Computed values

We ran MACE-MPA-0 (machine-learned potential) on CNNbW [#156] ((0001) plane strained biaxially by +0.75%) and found that its E(ε) − E(0) is 1.827 meV atom⁻¹ and its average in-plane stress (tensile positive) is 3.584 GPa. We ran r2SCAN meta-GGA on cubic BiLi3 and found that its calculated minimum direct band gap is 1.498 eV. We ran HSE06 hybrid DFT on O6SrTi2Zr [#155] and found that its highest spin moment of any atom is 0.633 Bohr magnetons. In the lab, AlCsMo2O8 (P-3m1) shows a volume of 17.87 Å³/atom (diffraction). We ran SevenNet-l3i5 (machine-learned potential) on AlCsMo2O8 [#164] and found that its atomic volume is 19.5 Å³ per atom. We ran DFT (PBE) on beta-N4Sn3 (uniaxially strained by +1.5% along [11-20], zero transverse strain) and found that its mean nearest-neighbour (NN) spacing is 2.061 Å, its min. N–1NN distance is 2.058 Å and its maximum first-shell N–neighbour separation r_max is 2.087 Å. We ran GFN1-xTB (tight binding) on SnSi5 [P3m1] and found that its lowest ω_opt(Γ) (< 0 if imaginary) is 51.57 1/cm. We ran optB88-vdW on Ba2HfO4 [#139] (P = 12 GPa) and found that its atomic volume is 15.5 Å³ per atom. When GeW2 [#72] is calculated with PET-OMat-S (machine-learned potential), the formation energy per atom is 0.34 eV/atom. We ran revTPSS on NbO4Y [#115] (P = 6 GPa) (remark: doubtful) and found that its m_h* (harmonic average over directions) is 1.302 m_e. When HfO4W [#7] ((001) plane strained biaxially by +0.5%) is calculated with DFT-LDA, the atomic volume is 10.6 Å³ per atom. When KLaO6Ru2 [#38] ((001) plane strained biaxially by +1.2%) is calculated with DFT (PBEsol), the lattice parameter along the a axis is 7.442 Å, the b-axis lattice constant is 3.256 Å, the c lattice constant is 10.02 Å, the mass density is 6.514 g/cm3, the mean nearest-neighbour (NN) spacing is 2.084 Å and the min. Ru–1NN distance is 1.860 Å. We ran WC on rhombohedral FeLaO3 [#167] (remark: doubtful) and found that its spin polarization ratio near the Fermi energy is -46.86 %. We ran SevenNet-l3i5 (machine-learned potential) on O6Pb2TiZr [#123] and found that its atomic volume is 13.8 Å³ per atom. When Ge3Si5Ta2W2 [#6] is calculated with DFT (PBEsol), the formation energy per atom is -0.33 eV/atom. We ran PET-OMat-S (machine-learned potential) on AlB2C2Mg [#25] and found that its formation energy per atom is 0.27 eV/atom. We ran r2SCAN meta-GGA on CdSe2Zn [#115] ((001) plane strained biaxially by +1%) and found that its atomic volume is 25.8 Å³ per atom.